Calculations on the Pt₃V(111) surface (Pm3̄m) (d_slab = 9.0 Å) with LDA (VWN) yield a calculated band gap of 0.00 eV.

With revPBE, we obtain for the AlCuTe₂(110) surface (I4̄2d) (d_slab = 6.5 Å) an electron affinity of 4.47 eV.

With GGA-PBEsol, we obtain for the Mg₃Se₄Zn(112̄0) surface (R3̄m) (d_slab = 5.7 Å) a surface energy of 0.87 J/m².

With rev-vdW-DF2, we obtain for the (100) surface of TiNbP2 (Imm2) (5.0 Å film) a work function of 4.41 eV.

Calculations on Be₃S₂Se₂Zn (R3m) with PET-OMat-S (machine-learned potential) yield an elastic constant C44 of 45.14 GPa, a Poisson's ratio (Hill average) of 0.232, a longitudinal speed of sound in a polycrystal of 6.081 km/s, a transverse speed of sound in a polycrystal of 3.594 km/s and an elastic Debye temperature of 458.0 K.

With GGA-PBEsol, we obtain for the ClK(001) surface (d_slab = 12.5 Å) an electron affinity of 1.21 eV. Experimentally, ClK (Fm-3m) has an electron affinity of 0.6 eV (published photoelectric threshold minus luminescence-excitation gap).

With MACE-MPA-0 (machine-learned potential), we obtain for a neutral O vacancy (site 4 of 5) in LaP3O9 (C2221) (26-atom cell, from the pure elements) a formation energy of 4.54 eV.

With r²SCAN, we obtain for K₄P₂Zn (R3̄m) a formation energy of -0.52 eV per atom.

With GGA-PBE, we obtain for the (100) surface of MgO (P42/mnm) (5.6 Å film) an ionization energy of 5.74 eV. Experiment gives MgO (rock-salt, Fm-3m) an ionisation energy of 6.7 eV ((100) face).

Calculations on the Al₂GaIn₂P₅(010) surface (Cm) (d_slab = 8.0 Å) with GGA-PBEsol (remark: doubtful: it includes the strain energy of another functional's geometry) yield a surface energy of 0.82 J/m².

Calculations on a neutral Cu interstitial in MgHgZn2S4 (P3m1) (32-atom cell, from the pure elements) with PET-OMat-S (machine-learned potential) yield a formation energy of 1.03 eV.

With GGA-PBE, we obtain for the SeTeZn₂(112̄0) surface (R3m) (d_slab = 4.2 Å) a calculated smallest direct gap of 2.350 eV. In the lab, bulk ZnSe0.5Te0.5 (alloy, F-43m) shows a band gap of 2.12 eV.

Calculations on the Al₅GaN₆(101̄0) surface (P31m) (d_slab = 4.7 Å) with HSE yield a calculated band gap of 3.13 eV.

With HSE06@PBE, we obtain for an atomically thin sheet of 6H-I₂Pb (1-layer) an ionization energy of 6.79 eV.

With HSE, we obtain for Al₄AsN₃ (P4̄3m) a calculated gap between filled and empty levels of 0.000 eV.

Calculations on the GeO₄Sn(110) surface (I4₁md) (d_slab = 9.4 Å) with PBE+D3 yield an ionization energy of 7.83 eV.